With rev-vdW-DF2, we obtain for Y3PtIn3Sn2 (10-10) (#189) (19.5 Å film) an electronic DOS in a window of about ±0.2 eV centered on the Fermi energy of 0.433 states/eV per atom.
With SevenNet-l3i5 (machine-learned potential), we obtain for a neutral O interstitial in BaCaLa2Rh (P4/mmm) (30-atom cell, from the pure elements) a defect formation enthalpy ΔH_f of -5.2 eV.
Calculations on Eu2RuH6 (110) (#225) (7.8 Å film) with GGA-PBEsol yield a maximum local spin moment of 6.740 μB.
Calculations on Ti5W (#65) with DFT-LDA yield an electronic DOS in a window of about ±0.4 eV centered on the Fermi energy of 1.508 states/eV per atom.
Calculations on PuRh3 (111) (#221) (4.5 Å film) with GGA-PBEsol yield a surface energy of 2.1 J/m^2.
With DFT-LDA, we obtain for NiCuAl2 (11-20) (#160) (6.8 Å film) (remark: doubtful: it includes the strain energy of another functional's geometry) a surface energy of 1.7 J/m^2.
With HSE, we obtain for KPbF2Br (110) (#63) (10.8 Å film) an average distance from each atom to its closest neighbor of 2.572 Å, a separation of the film's two opposite outermost atomic planes of 9.489 Å and a minimum interatomic distance of 2.288 Å.
With r2SCAN+D3(BJ), we obtain for Ca4H2F2BrCl3 (#42) an E_form of -2.6 eV per atom.
With RS-DDH, we obtain for Sr4Po3S (#221) a calculated band-gap energy of 2.7 eV.
Calculations on the Li_Nb defect in cubic perovskite BaNbO3 (#221) (1 in 8) with r2SCAN+D3(BJ)-ATM (remark: doubtful) yield an electronic DOS in a window of about ±0.4 eV centered on the Fermi energy of 0.211 states/eV per atom.
Calculations on the V_P^{0} defect in Y6GeP2Se3 (#2) (36-atom cell, from the pure elements) with GGA-PBEsol (remark: doubtful: it relaxed to a cell whose proportions differ from the given one's by over 8%) yield a defect formation enthalpy ΔH_f of 3.9 eV.
Calculations on the Ge_C defect (next to 3 V and 3 Zr) in Zr3V2C5 (#12) (1 in 15) with OFR2 yield an electronic DOS in a window of about ±0.4 eV centered on the Fermi energy of 0.326 states/eV per atom.
With HSE, we obtain for Fe3PdNi6 (010) (#11) (8.1 Å film) a net magnetic moment μ of 1.5 μ_B/atom.
Calculations on CaLa2Ag5Au (#38) with PET-OMat-S (machine-learned potential) yield an average volume per atom of 25 Å³/atom.
With DFT-LDA, we obtain for Mg2InBi (100) (#59) (10.6 Å film) (remark: doubtful: the cells may differ in a second way, such as a distortion that only some of them made, so their differences needn't come from the stated change) a vacuum work function of 4.0 eV.
With r²SCAN, we obtain for TaMn4Al3 (110) (#123) (4.2 Å film) a vacuum work function of 4.6 eV.
With r²SCAN, we obtain for CaPd2SiP (#107) (remark: without LO-TO splitting) a top zone-centre optical mode of 436 1/cm.
With GGA-PBEsol, we obtain for WCr2 (001) (#139) (4.4 Å film) an average distance from each atom to its closest neighbor of 2.569 Å, a separation of the film's two opposite outermost atomic planes of 3.006 Å and a minimum interatomic distance of 2.569 Å.
Calculations on the Pd_Ni defect in NiAlGe (#216) (1 in 8) with GGA-PBEsol yield an electronic DOS in a window of about ±0.4 eV centered on the Fermi energy of 0.326 states/eV per atom.
Calculations on ZnSe (11-20) (#160) (4.0 Å film) with HSEsol yield an electron affinity χ of 3.0 eV. When ZnSe (cubic, F-43m) is measured, the electron affinity is 4.09 eV.
With mBJ, we obtain for ScSi2TaO8 (I-4) a calculated widest gap in the density of states around E_F of 4.828 eV and a calculated electronic gap between occupied and empty levels of 4.828 eV.
With DFT-LDA, we obtain for ScIn3AlN5 (100) (#44) (5.1 Å film) (remark: doubtful: the cell's symmetry or starting geometry may have kept it from a lower structure) a vacuum work function of 4.6 eV.
Calculations on the (101) surface of W5Mo4 (I4/mmm) (11.9 Å film) with r²SCAN yield an electronic DOS in a window of about ±0.2 eV centered on the Fermi energy of 0.725 states/eV per atom.
Calculations on CsRb2Cr3Se6 (#8) with r²SCAN yield a bulk modulus B_0 of 47 GPa.
With DFT-LDA, we obtain for HgSnS (11-20) (#156) (7.9 Å film) (remark: doubtful: it includes the strain energy of another functional's geometry) a surface energy of 0.3 J/m^2.
Calculations on the Na_Hf defect in HfZrSn (#157) (1 in 9) with rev-vdW-DF2 yield an electronic DOS in a window of about ±0.4 eV centered on the Fermi energy of 0.709 states/eV per atom.
With r2SCAN+D3(BJ)+SOC, we obtain for Li2BiSbTe4 (P2/m) a calculated widest gap in the density of states around E_F of 0.415 eV and a calculated electronic gap between occupied and empty levels of 0.415 eV.
Calculations on NbRh2Al3 (110) (#123) (8.3 Å film) with GGA-PBEsol yield an electronic DOS in a window of about ±0.2 eV centered on the Fermi energy of 0.638 states/eV per atom.
Calculations on the (10-10) surface of Y3PdAl3Si2 (P-62m) (5.9 Å film) with HSE yield a calculated band-gap energy of 0.0 eV.
Calculations on CoNi2Al4 (0001) (#166) (6.5 Å film) with HSE yield an electronic DOS in a window of about ±0.2 eV centered on the Fermi energy of 0.279 states/eV per atom.
With DD-r2SCANH, we obtain for Be3HgTeS3 (R3m) a calculated band-gap energy of 2.2 eV.
With HSE, we obtain for monoclinic Gd2O3 (C2/m) a calculated widest gap in the density of states around E_F of 5.141 eV, a calculated electronic gap between occupied and empty levels of 5.141 eV and a maximum local spin moment of 6.847 μB. As measured, Gd2O3 (C2/m) has an optical gap of 5.1 eV (roughly, at an unstated temperature, by electron energy-loss spectroscopy, on a thinned polycrystal).